First-principles data

HSE gives PtSe (P4₂/mmc, No. 131) a computed min. direct gap of 1.218 eV. DD-RSH-CAM gives Ca3Se2Te (P-3m1) a computed min. direct gap of 3.649 eV. RS-DDH gives InNH₂ (R3m, No. 160) a computed min. direct gap of 3.696 eV. PBEsol+D3(BJ) gives Au₂SiS₃ (Cc, No. 9) (lattice parameters set to Au₂GeS₃ values) a computed min. direct gap of 0.823 eV. TM predicts that RuZrBr₆ (P31m, No. 157) has a computed min. direct gap of 1.476 eV. BLYP gives InAl₄NPAs₃ (Cm, No. 8) (lattice parameters set to Al₄GaNPAs₃ values) a computed min. direct gap of 1.017 eV. HSE predicts that ordered SnGe₁.₅Si₀.₅N₄ (R3m, No. 160) (+1.5% strain along [0001], no Poisson relaxation) has a computed min. direct gap of 2.576 eV. mBJ predicts that K3InI4 (I4/mmm) (+1% uniaxial strain along [100]) has a computed min. direct gap of 2.792 eV. GW (G0W0@PBEsol) gives ordered Mg₀.₂₅Hg₀.₁₂₅Zn₀.₆₂₅Se (P3m1, No. 156) (lattice parameters set to Mg₂HgZn₅S₈ values) a computed min. direct gap of 1.797 eV. Experiment gives unstrained SiO2 (P42/mnm) an optical gap of 8.75 eV (single crystal, 290 K, optical absorption threshold). HSE gives orthorhombic tridymite (silica) (C222₁, No. 20) ((001) in-plane biaxial strain of -1%) a computed min. direct gap of 7.461 eV. When unstrained ZnTe (cubic, F-43m) is measured, the band gap is 2.25 eV (300 K). GGA-PBEsol gives ZnTe (zinc telluride) (P6₄22, No. 181) (-0.8% uniaxial strain parallel to [1-100]) a computed min. direct gap of 0.528 eV. HSE06+D3(BJ) gives RhBiI₆ (C2, No. 5) (-2.25% strain along [100], no Poisson relaxation) a computed min. direct gap of 1.959 eV, a ΔE vs. the undeformed cell of 1.935 meV/atom and a uniaxial stress (tension positive) of -0.788 GPa. Experiment gives unstrained GaAs (sphalerite, F-43m) a band gap of 1.42 eV (298 K). HSE gives wurtzite GaAs (P63mc) (+3% biaxial strain in the (11-20) plane) a computed min. direct gap of 0.647 eV, a ΔE vs. the undeformed cell of 19.86 meV/atom and a direction-averaged in-plane stress σip (positive for tension) of 4.436 GPa. In the lab, unstrained InN (P63mc) shows a band gap of 0.7 eV (approximate). HSE gives rock salt indium nitride (Fm-3m, No. 225) (shear strain of +2.25% between the [110] and [001] directions) a computed min. direct gap of 1.824 eV, a ΔE vs. the undeformed cell of 2.749 meV/atom and a shearing stress of 3.134 GPa. TASK predicts that YInNa₂I₆ (R3, No. 146) has a computed min. direct gap of 3.916 eV. mBJ gives AlGaNP (Pmc2₁, No. 26) a computed min. direct gap of 1.286 eV. HISS predicts that NaRhTe2 (R-3m) has a computed min. direct gap of 1.695 eV, a reciprocal of the direction-averaged inverse hole effective mass of 0.435 m0, a G_VRH of 24.95 GPa, a modulus of elasticity (Hill average) of 63.79 GPa, an elastic constant C11 of 117.5 GPa and an elastic constant C12 of 36.70 GPa. HISS+SOC predicts that Ag₄NaCl₅ (I4/mmm, No. 139) (-0.75% uniaxial strain parallel to [001]) has a computed min. direct gap of 4.635 eV, a ΔE vs. the undeformed cell of 0.148 meV/atom and a uniaxial stress (tension positive) of -0.294 GPa. AM05 gives ordered BeTe₀.₂₅Se₀.₇₅ (Amm2, No. 38) a computed min. direct gap of 2.644 eV. r²SCAN predicts that ZnLiRbS₂ (C2/c, No. 15) has a computed min. direct gap of 3.333 eV. M06 predicts that Ga₂MgS₃Se (P1, No. 1) has a computed min. direct gap of 4.178 eV. Experiment gives unstrained MgO (rock-salt, Fm-3m) a band gap of 7.8 eV (approximate). GW (G0W0@r²SCAN) predicts that periclase (magnesium oxide) (+1.6% strain along [110], no Poisson relaxation) has a computed min. direct gap of 7.488 eV. Experiment gives Al2GaN3 (alloy, P63mc) a band gap of 4.87 eV (film, optical transmittance and reflectance). ωB97X gives Al₂GaN₃ (I4/mmm, No. 139) ((001) in-plane biaxial strain of -0.8%) a computed min. direct gap of 10.15 eV. GGA-PBEsol gives KSrRhH6 (F-43m) (+3% biaxial strain in the (110) plane) a computed min. direct gap of 2.917 eV. AM05 predicts that NaYS₂ (sodium yttrium sulfide) (R-3m, No. 166) has a computed min. direct gap of 3.037 eV. HSE predicts that ordered In₀.₇₅Al₀.₂₅P₀.₇₅As₀.₂₅ (Amm2, No. 38) ((010) in-plane biaxial strain of +1.2%) has a computed min. direct gap of 1.380 eV. DD-PBE0 predicts that Al₆N₅P (P31m, No. 157) has a computed min. direct gap of 4.607 eV. TPSSh predicts that HgAlSbTe (R3m) has a computed min. direct gap of 0.831 eV. HSE predicts that ordered Cs₁.₅Rb₀.₅CuP (Pm, No. 6) ((100) in-plane biaxial strain of -2.4%) has a computed min. direct gap of 1.689 eV. LC-ωPBE gives AlCsTe₂ (C2/c, No. 15) a computed min. direct gap of 7.576 eV. HSE gives HgCd4STe4 (R3m) a computed min. direct gap of 0.716 eV. DFT-LDA gives CoCs₂S₂F (P-3m1, No. 164) (+1.5% uniaxial strain parallel to [0001]) a computed min. direct gap of 0.935 eV.